DFT results

| Formula | Symmetry | Case | Functional | Theoretical smallest direct gap [eV] | measured |
|---|---|---|---|---|---|
| BiSbSe2Te | P21/m | at 3 GPa | HSE06+D3(BJ) | 0.594 | BiSbSe2Te (tetradymite solid solution, R-3m) at ambient pressure: band gap 0.3 eV (77 K, scanning tunneling spectroscopy) |